DFT results

compound & space group & system & method & remark & WF [eV] & measured \\
\hline
NiSi & - & (001) surface slab, approx. thickness 11 Å, Co instead of the outermost Ni & DFT (PBEsol) & - & 4.56 & - \\
Zr2Sn2S4TeSe3 & - & sheet & WC & doubtful & 5.76 & - \\
Co₂GeSi & P2₁ & (001)-oriented surface, 9.1 Å thick layer & rev-vdW-DF2 & - & 4.72 & - \\
Ag & R-3m & (0001)-oriented surface, 14.2 Å thick layer & PW91 & - & 4.40 & Ag (fcc, Fm-3m): work function = 4.31 eV (thermionic) \\
HfZrAl₆ & I4mm & (100)-oriented surface, 9.9 Å thick layer & DFT (PBE) & - & 4.42 & - \\
FeCoPtNi & P4mm & (110)-oriented surface, 7.3 Å thick layer & r2SCAN meta-GGA & - & 4.86 & - \\
MnZnTe₂ & P-3m1 & (10-10)-oriented surface, 14.2 Å thick layer & DFT-LDA & - & 5.04 & - \\
ScNbS₄ & P2/m & atomically thin sheet, 3L & optB88-vdW & - & 6.20 & - \\
Sr₃CrN₃ & P6₃/m & (0001)-oriented surface, 13.1 Å thick layer & DFT (PBE) & doubtful & 2.51 & - \\
Hf₂TiCN₂ & Imm2 & (010)-oriented surface, 6.8 Å thick layer & r2SCAN meta-GGA & - & 2.65 & - \\
rutile VO₂ & - & (100)-oriented surface, 11.3 Å thick layer & DFT-LDA & - & 6.03 & VO2 (P21/c): work function = 4.81 eV \\
In₃AsP₂ & P4mm & (110)-oriented surface, 8.5 Å thick layer & DFT (PBEsol) & - & 4.36 & - \\
Sr₂N & R-3m & (11-20)-oriented surface, 9.5 Å thick layer & DFT (PBEsol) & - & 2.28 & - \\
MoGeSi & I4mm & (110)-oriented surface, 4.6 Å thick layer & rev-vdW-DF2 & - & 4.53 & - \\
CoNiCu₂Al₆ & P3m1 & (11-20)-oriented surface, 8.1 Å thick layer & DFT-LDA & - & 4.74 & - \\
GdRuPdSi₂ & I-4m2 & (100)-oriented surface, 6.1 Å thick layer & DFT (PBE) & - & 4.06 & - \\
W₂GeSi₃ & Amm2 & (010)-oriented surface, 9.2 Å thick layer & rSCAN & - & 4.46 & - \\
FeB-type TiSi & Pnma & (010)-oriented surface, 7.2 Å thick layer & DFT (PBE) & - & 4.01 & - \\
FeN & - & (110) surface slab, approx. thickness 9 Å, Mn instead of the outermost Fe & DFT (PBE) & - & 5.16 & - \\
orthorhombic PdSe₂ & - & (100)-oriented surface, 15.8 Å thick layer & DFT (PBE) & - & 4.91 & PdSe2 (puckered pentagonal layered, Pbca): work function = 4.88 eV (film, 20 layers, Kelvin probe force microscopy) \\
AlNb₂ & P6₃/mmc & (11-20)-oriented surface, 9.3 Å thick layer & DFT (PBEsol) & - & 4.62 & - \\
PtNiGeSi & P4mm & (110)-oriented surface, 7.1 Å thick layer & revPBE & - & 4.57 & - \\
In & Fm-3m & (110) surface, 9.8 Å film & DFT (PBE) & - & 3.82 & In (tetragonal, I4/mmm): work function = 4.12 eV \\
CuAl2-type AgIn₂ & - & (101)-oriented surface, 11.1 Å thick layer & r2SCAN meta-GGA & - & 4.13 & - \\